Simulation summary

CaBiS2Br (C2/m); DFT-r2SCAN; unit-cell parameter a: 13.44 Å; b: 4.063 Å; length of lattice vector c: 10.13 Å; density ρ: 4.721 g/cm³; mean nearest-neighbour distance: 2.718 Å; lattice angle β of the conventional cell: 90.42 deg
Al2 In4 N5 P1 (P3m1); r2SCAN+rVV10; mean atomic volume: 15 Å³ per atom
K1 Ni2 S2 (I4/mmm); PET-OMat-S (machine-learned potential); mean atomic volume: 18 Å³ per atom; vs experiment: volume = 18.44 Å³/atom (diffraction)
O10 Sr4 Zr3 (I4/mmm), under uniaxial strain of +2% in the [100] direction; TM; hole effective mass (harmonic mean over directions): 1.440 mₑ
rock-salt yttrium(III) nitride, -1.5% (111) biaxial strain, out-of-plane dimension fixed; RS-DDH; calculated E_g: 0.8 eV; vs experiment: unstrained YN (Fm-3m): band gap = 1.5 eV
Ir1 Si2 U1 (Immm); DFT-r2SCAN (remark: doubtful); mean atomic volume: 18 Å³ per atom
Mg1 Se4 Zn3 (P3m1); DFT-PBEsol; K_0: 60 GPa
TiRuFeGe (F-43m); DFT-r2SCAN; hole effective mass (harmonic mean over directions): 0.254 mₑ; median optical transition energy: 2.659 eV
Al1 As1 In1 Sb1 (P3m1); DFT-r2SCAN; average electron effective mass: 0.05 mₑ
Heusler FeCo2Ge (Fm-3m); DFT-PBEsol; unit-cell parameter a: 5.649 Å; density ρ: 9.079 g/cm³; mean nearest-neighbour distance: 2.446 Å; shortest Co–neighbor distance in the first coordination shell: 2.446 Å; longest center-to-vertex distance in the Co coordination polyhedron: 2.446 Å; vs experiment: a = 5.738 Å (298 K)
Ba1 Hf1 O8 Sb2 (P-3m1); DFT-PBEsol; lowest optical-branch frequency at the BZ center (negative for an imaginary mode): -72.19 cm^-1; photon energy at which the absorption coefficient reaches 10 μm⁻¹: 3.454 eV; R(589 nm): 12.21 %; real part of the complex refractive index at 589 nm: 2.074; extinction coefficient κ (λ = 589 nm): 0.000; real part of the complex refractive index at 193 nm: 2.264
Fe5BGe2 (I4/mcm), +3% biaxial strain in the (100) plane, other dimensions held; DFT-PBEsol; mean nearest-neighbour distance: 2.246 Å; shortest Fe–neighbor distance in the first coordination shell: 2.176 Å; longest center-to-vertex distance in the Fe coordination polyhedron: 2.404 Å